Computed values

Crystal, Space group, System, experiment, Method, Remark, Result
InGaN2, P-4m2, -, -, DFT-PBE, -, ρ 6.388 g/cm3; average nearest-neighbour interatomic distance 2.040 Å; lattice parameter a 3.378 Å; cell length c 4.841 Å; average distance from the N site to its 4 nearest neighbors 2.081 Å
cubic ErGa₃, "Pm3̄m, #221", 15 GPa, -, DFT-PBE, "doubtful: the run may have ended in a false, metastable or unconverged electronic or spin state", average DOS within approximately ±0.2 eV of the Fermi level 3.060 states/eV per atom; average electron speed at the Fermi level 0.903 10⁵ m/s; spin polarisation near the Fermi level -91.97 %; maximum spin magnetic moment on a single atom 2.604 Bohr magnetons
InGa₅Te₆, -, "2D form, in-plane εxx = εyy = -2.4%", -, PBE0@PBE, -, computed bandgap energy 2.66 eV
rhombohedral VCo₃GeSi₃, "R3, #146", -, -, DFT-PBEsol, -, ρ 6.884 g/cm3; average nearest-neighbour interatomic distance 2.301 Å; lattice parameter a 6.342 Å; cell length c 7.991 Å; average distance from the V site to its 13 nearest neighbors 2.596 Å
monoclinic CdZnO₂, "Cm, #8", biaxially strained by -3% in the (001) plane, -, DFT-PBE, -, volume per atom 14.2 Å³/atom
tetragonal YSc₃GaN₅, "I4mm, #107", -, -, DFT-PBEsol, -, ρ 5.200 g/cm3; average nearest-neighbour interatomic distance 2.147 Å; lattice parameter a 3.227 Å; cell length c 22.30 Å; average distance from the Ga site to its 6 nearest neighbors 2.217 Å
MnP-type nickel monosilicide, "Pnma, #62", biaxially strained by -2% in the (001) plane, -, DFT-PBE, -, longest Ni–neighbour distance in the first coordination sphere 2.740 Å; out-of-plane strain ε⊥ for the (001) orientation 2.247 %
tetragonal Hf₂Nb₂CrN₅, "I4/mmm, #139", biaxially strained by -1.2% in the (001) plane, -, DFT-PBE, -, total magnetic moment per atom 0.24 μB/atom
rhombohedral Ge₃Si₅C₅Sn₃, "R3m, #160", -, -, DFT-PBE, -, formation energy 0.48 eV per atom
Mg2CdZn5O8, Cm, +0.5% biaxial strain in the (001) plane, -, DFT-PBEsol, -, computed bandgap energy 0.82 eV
In2B2P3As, Pmm2, -0.75% biaxial strain in the (100) plane, -, DFT-PBEsol, -, lattice parameter a 3.586 Å; b-axis lattice constant 7.204 Å; cell length c 5.557 Å; ρ 4.847 g/cm3; average nearest-neighbour interatomic distance 2.164 Å; shortest bond length from In to its first coordination sphere 2.467 Å
rutile-type iridium oxide, -, biaxially strained by +1.5% in the (110) plane, unstrained IrO2 (P42/mnm): volume = 10.68 Å³/atom (diffraction), DFT-PBE, -, volume per atom 11.1 Å³/atom
rhombohedral lithium hexafluorophosphate, "R3̄, #148", biaxially strained by +1% in the (0001) plane, -, PBE+D4, -, volume per atom 11.2 Å³/atom
monoclinic InAl₅, "C2/m, #12", uniaxial strain ε = +1.5% along [001], -, DFT-PBEsol, -, volume per atom 17.7 Å³/atom
cubic Fe₂RuGa, "Fm3̄m, #225", -, -, DFT-PBE, -, total magnetic moment per atom 1.31 μB/atom
orthorhombic TaVW₂, "Pmmm, #47", -, -, DFT-PBEsol, -, vt (polycrystal) 2.282 km s⁻¹; θD^el 306.7 K